Computed values

Calculations on SrSbBiO6 [P312] (-1.5% uniaxial strain parallel to [11-20]) with PBEsol yield a mean atomic volume of 15.2 Å^3/atom.
Calculations on MgGeAs2O8 [C2/m] with HSE06 yield a mean atomic volume of 11.4 Å^3/atom.
Calculations on W2Nb [Cmmm] with HSE06 yield a mean atomic volume of 16.3 Å^3/atom.
Calculations on TeBr3 [Cm] (at 0.5 GPa) with LDA yield a mean atomic volume of 29.9 Å^3/atom.
With LDA, we obtain for CsHBrI [Pm] a mean atomic volume of 37.2 Å^3/atom.
Calculations on ordered Mg0.6Zn0.4Se [I-4m2] (+2% uniaxial strain parallel to [110]) with TM yield a mean atomic volume of 24.5 Å^3/atom.
Calculations on chalcopyrite cadmium germanium phosphide [I-42d] with LDA yield a mean atomic volume of 21.8 Å^3/atom. In experiments on CdGeP2 (I-42d), the volume is 22.15 Å³/atom (diffraction).
Calculations on AlBN2 [Pmc21] (-3.6% biaxial strain in the (100) plane) with PBEsol yield a mean atomic volume of 7.6 Å^3/atom.
Calculations on NaLi2S9 [Imm2] with HSE06 yield a mean atomic volume of 21.1 Å^3/atom.
Calculations on ordered Y2NBr1.5Cl1.5 [Cm] with PBEsol yield a mean atomic volume of 24.2 Å^3/atom.
With PET-OMat-S (machine-learned potential), we obtain for hexagonal gadolinia [P-3m1] ((10-10) plane strained biaxially by -3.6%) a mean atomic volume of 14.2 Å^3/atom. Experiment gives unstrained Gd2O3 (Ia-3) a volume of 15.70 Å³/atom (diffraction).
Calculations on BAl2N3 [Cmc21] with r2SCAN yield a mean atomic volume of 8.7 Å^3/atom.